Simulation summary

hexagonal Zr₅Sb₃S (P6₃/mcm)
functional: DFT (r2SCAN)
shear modulus of elasticity: 58 GPa
Young's modulus: 150 GPa

Zr5NiSn3 (P63/mcm)
functional: DFT (PBEsol)
shear modulus of elasticity: 67 GPa
Young's modulus: 169 GPa

Zr2Zn2Al (Cmmm)
functional: DFT (r2SCAN)
shear modulus of elasticity: 70 GPa
Young's modulus: 174 GPa

stannite ZnCu₂GeSe₄
functional: r2SCAN+rVV10
shear modulus of elasticity: 30 GPa
Young's modulus: 79 GPa

hexagonal Ag₅Sr (P6/mmm)
functional: DFT (r2SCAN)
shear modulus of elasticity: 24 GPa
Young's modulus: 64 GPa

monoclinic ZrHfO₄ (P2₁)
functional: r2SCAN+rVV10
shear modulus of elasticity: 115 GPa
Young's modulus: 295 GPa

Sc6Ga2O (P-3m1)
functional: r2SCAN+rVV10
shear modulus of elasticity: 58 GPa
Young's modulus: 142 GPa

tetragonal NiBa₃O₅ (I4/mcm)
functional: DFT (r2SCAN)
shear modulus of elasticity: 35 GPa
Young's modulus: 92 GPa

orthorhombic Cu₁₁Y₃ (Immm)
functional: r2SCAN+rVV10
shear modulus of elasticity: 37 GPa
Young's modulus: 100 GPa

L12 Pd₃V
functional: DFT (r2SCAN)
shear modulus of elasticity: 87 GPa
Young's modulus: 227 GPa
experiment: Pd3V (I4/mmm): shear modulus = 75.5 GPa (ultrasonic sound velocities at 10 MHz)

orthorhombic Cu₄Ni₂Sr₃P₆ (Immm)
functional: r2SCAN+rVV10
shear modulus of elasticity: 52 GPa
Young's modulus: 130 GPa

triclinic Ta₇NiLi₈O₂₄ (P1)
functional: DFT (r2SCAN)
shear modulus of elasticity: 67 GPa
Young's modulus: 158 GPa